Formula & Space group & Functional & Result & measured \\
\hline
Ga2O3 & Ia-3, No. 206 & r2SCAN meta-GGA & density 6.219 g/cm³; mean distance to the nearest neighbour 1.943 Å; lattice constant a 9.286 Å; mean distance from the Ga site to its 6 nearest neighbours 2.002 Å & Ga2O3 (Ia-3): a = 9.255 Å (film, X-ray diffraction); Ga2O3 (alpha, R-3c): density = 6.44 g/cm³ \\
Mg3Al3Si2TaO14 & P321, No. 150 & r²SCANh & theoretical smallest direct gap 6.033 eV & - \\